Computed values

BeCdSi₂As₄ (space group I-4, #82) (uniaxial [001] strain of -1.5%) was studied in HSE06, where its atomic volume equals 21.2 Å³ per atom.
Within PBEsol, MoNi₃ (space group P6₃/mmc, #194) is found to have an atomic volume of 11.5 Å³ per atom. When MoNi3 (Pmmn) is measured, the volume is 11.90 Å³/atom (diffraction).
Pb2SiGeC2 (space group P3m1) was studied in HSE06, where its atomic volume equals 18.9 Å³ per atom.
Within r²SCAN+rVV10, SnGeBi2S5 (space group R3m) is found to have an atomic volume of 25.2 Å³ per atom.